monoclinic cobalt sulfide (CoS) [No. 12] was studied in HSE06, where its calculated direct band gap equals 1.41 eV.
Within HSE06, rhombohedral rubidium yttrium tin sulfide (Rb₃Y₃SnS₈) [No. 166] is found to have a calculated direct band gap of 1.64 eV, a calculated band gap with SOC of 1.60 eV and a calculated lowest direct bandgap including spin-orbit interaction of 1.60 eV.
orthorhombic silver magnesium fluoride (AgMgF₃) [No. 62] was studied in r²SCAN, where its calculated direct band gap equals 2.75 eV.
As measured, CsGaSe3 (P21/c) has a band gap of 2.17 eV (monoclinic, one-dimensional chains with diselenide units, powder, UV/vis diffuse reflectance). Within r²SCAN+rVV10, monoclinic cesium gallium selenide (CsGaSe₃) [No. 14] is found to have a calculated direct band gap of 2.13 eV.
Experiment gives MgSiN2 (Pna21) a smallest direct gap of 6.35 eV (film, optical transmittance). Experiment gives MgSiN2 (wurtzite-type superstructure, orthorhombic, Pna21) a band gap of 5.6 eV (powder, X-ray absorption and emission spectroscopy). chalcopyrite MgSiN2 [I-42d] was studied in HSE06, where its calculated direct band gap equals 4.96 eV and its calculated band gap with SOC equals 4.74 eV.
Within HSE06, monoclinic sodium thallium bismuth selenide (Na₂TlBiSe₄) [No. 10] is found to have a calculated direct band gap of 0.87 eV, a calculated band gap with SOC of 0.38 eV and a calculated lowest direct bandgap including spin-orbit interaction of 0.80 eV.
Within r²SCAN, RhAsP [P21] is found to have a calculated direct band gap of 0.67 eV.
Within HSE06, rhombohedral sodium bismuth uranium sulfide (NaBi₂US₆) [No. 146] is found to have a calculated direct band gap of 2.31 eV.
monoclinic lithium europium vanadium fluoride (LiEuVF₆) [No. 15] was studied in HSE06, where its calculated direct band gap equals 0.30 eV.
Within r²SCAN+U, trigonal potassium magnesium uranium chloride (KMgUCl₆) [No. 163] is found to have a calculated direct band gap of 2.56 eV and a calculated band gap with SOC of 2.27 eV.
monoclinic cesium thallium thorium telluride (Cs₃TlTh₂Te₆) [No. 12] was studied in HSE06, where its calculated direct band gap equals 1.57 eV, its calculated band gap with SOC equals 1.24 eV and its calculated lowest direct bandgap including spin-orbit interaction equals 1.46 eV.
Within r²SCAN+rVV10, triclinic C₁₀H₁₆ClN₂S₄Sb [No. 2] is found to have a calculated direct band gap of 2.94 eV and a calculated band gap with SOC of 2.88 eV.
Within HSE06, ZnFeF5·2H2O [Imma] is found to have a calculated direct band gap of 4.74 eV.
Within r²SCAN, trigonal lanthanum platinum aluminum oxide (LaPtAlO₆) [No. 149] is found to have a calculated direct band gap of 0.19 eV and a calculated band gap with SOC of 0.00 eV.
Within HSE06, cubic francium potassium silver fluoride (Fr₂KAgF₆) [No. 225] is found to have a calculated direct band gap of 3.08 eV and a calculated band gap with SOC of 3.06 eV.
Within HSE06, rhombohedral ordered Ba₀.₈Ca₀.₂Se [No. 166] is found to have a calculated direct band gap of 3.11 eV, a calculated band gap with SOC of 2.59 eV and a calculated lowest direct bandgap including spin-orbit interaction of 2.94 eV.
orthorhombic barium lutetium oxide (BaLu₂O₄) [No. 62] was studied in HSE06, where its calculated direct band gap equals 4.69 eV, its calculated band gap with SOC equals 4.67 eV and its calculated lowest direct bandgap including spin-orbit interaction equals 4.67 eV.
Within HSE06, monoclinic potassium cobalt iridium chloride (KCoIrCl₆) [No. 5] is found to have a calculated direct band gap of 3.56 eV and a calculated band gap with SOC of 3.32 eV.
Within HSE06, monoclinic SrCu(TeO₃)₂ [No. 15] is found to have a calculated direct band gap of 3.79 eV and a calculated band gap with SOC of 3.78 eV.
lithium niobate-type ZnGeO₃ was studied in GW (G₀W₀@r²SCAN), where its calculated direct band gap equals 4.19 eV, its quasiparticle residue at the top of the valence band equals 0.78, its quasiparticle residue at the bottom of the conduction band equals 0.83, its calculated band gap with SOC equals 4.18 eV and its calculated lowest direct bandgap including spin-orbit interaction equals 4.18 eV.
Within HSE06, rhombohedral thallium tungsten oxide (Tl₆WO₁₂) [No. 148] is found to have a calculated direct band gap of 1.37 eV, a calculated band gap with SOC of 1.35 eV and a calculated lowest direct bandgap including spin-orbit interaction of 1.35 eV.
Within r²SCAN, NaBi(SO4)2 [P21/m] is found to have a calculated direct band gap of 5.01 eV and a calculated band gap with SOC of 3.88 eV.
orthorhombic rubidium uranium ruthenium oxide (RbURuO₆) [No. 74] was studied in r²SCAN, where its calculated direct band gap equals 0.96 eV and its calculated band gap with SOC equals 0.78 eV.
tetragonal potassium americium fluoride (K₃AmF₈) [No. 139] was studied in HSE06, where its calculated direct band gap equals 2.51 eV.
Within HSE06, rhombohedral KSeF₆ [No. 166] is found to have a calculated direct band gap of 1.74 eV.
orthorhombic cesium indium chloride (CsIn₂Cl₃) [No. 26] was studied in HSE06, where its calculated direct band gap equals 2.80 eV and its calculated band gap with SOC equals 2.25 eV.
Within HSE06, monoclinic lithium yttrium actinium selenide (Li₃YAc₂Se₆) [No. 12] is found to have a calculated direct band gap of 2.55 eV, a calculated band gap with SOC of 2.39 eV and a calculated lowest direct bandgap including spin-orbit interaction of 2.47 eV.
tetragonal Cs₂NbCl₅F [No. 107] was studied in HSE06, where its calculated direct band gap equals 2.05 eV.
Within HSE06, monoclinic Tl₃PuBr₂Cl₆ [No. 12] is found to have a calculated direct band gap of 0.19 eV.
trigonal chromium tungsten oxide (CrW₂O₆) [No. 143] was studied in HSE06, where its calculated direct band gap equals 0.57 eV.
rhombohedral Na₂HF [No. 166] was studied in HSE06, where its calculated direct band gap equals 6.23 eV and its calculated band gap with SOC equals 4.78 eV.
CsKLi4Sb2 [Pmm2] was studied in HSE06, where its calculated direct band gap equals 1.33 eV, its calculated band gap with SOC equals 1.27 eV and its calculated lowest direct bandgap including spin-orbit interaction equals 1.27 eV.